First-principles data

compound, symmetry, measured, functional, result
BeGeAs2(110) slab, I-42d, -, r2SCAN+rVV10, ionisation energy 5.26 eV
Cu2FeSiS4, Pmn21, "ordered moment 2.9 μB (for Fe, 2 K, neutron powder diffraction)", DFT (r2SCAN), highest magnetic moment on any atom 3.21 μB; saturation magnetization 0.00 T; energetic preference for ferromagnetism over the lowest-lying alternative ordering -7 meV per magnetic atom
Ca2P6O17, P21, -, DFT (r2SCAN), formation energy per atom -2.55 eV per atom
YCu2, Imma, -, fully quasi-harmonic phonons in HSE06 (with r2SCAN's k-mesh correction), "α_V/3 (300 K, full QHA, HSE06) 18.3 10⁻⁶/K"